bismuth ferrite (space group No. 160) by PET-OMat-S (machine-learned potential) -> volume 14 A^3/atom; vs experiment: BiFeO3 (R3c): volume 12.47 Å³/atom (295 K, diffraction)
Hf2Ni2Sn (space group No. 127), uniaxial strain ∥ [100]: +0.75% by MS2 -> average DOS within approximately ±0.2 eV of the Fermi level 0.427 states/eV per atom